Computed values

compound, space group, case, method, remark, result, observed
α-cesium antimony chloride, P321, -, "r2SCAN+rVV10, corrected for spin-orbit coupling", -, theoretical direct gap E_g^dir 2.34 eV, "Cs3Sb2Cl9 (orthorhombic beta phase, Pnma): optical gap 2.86 eV (UV-vis absorption)"
cadmoselite (cadmium selenide), -, -, HSEsol, without LO-TO splitting, highest phonon wavenumber at q = 0 (without LO–TO splitting) 191 cm-1, -
Fe2BP3O12, P63/m, on the r2SCAN+U structure, LC-ωPBE, -, theoretical energy band gap 9.6 eV, -
L21 Ni₂SnTi, -, -, "HSE06, corrected for spin-orbit coupling", -, enthalpy of formation -0.5 eV atom⁻¹, "formation enthalpy -187 kJ/mol (298 K, direct reaction calorimetry)"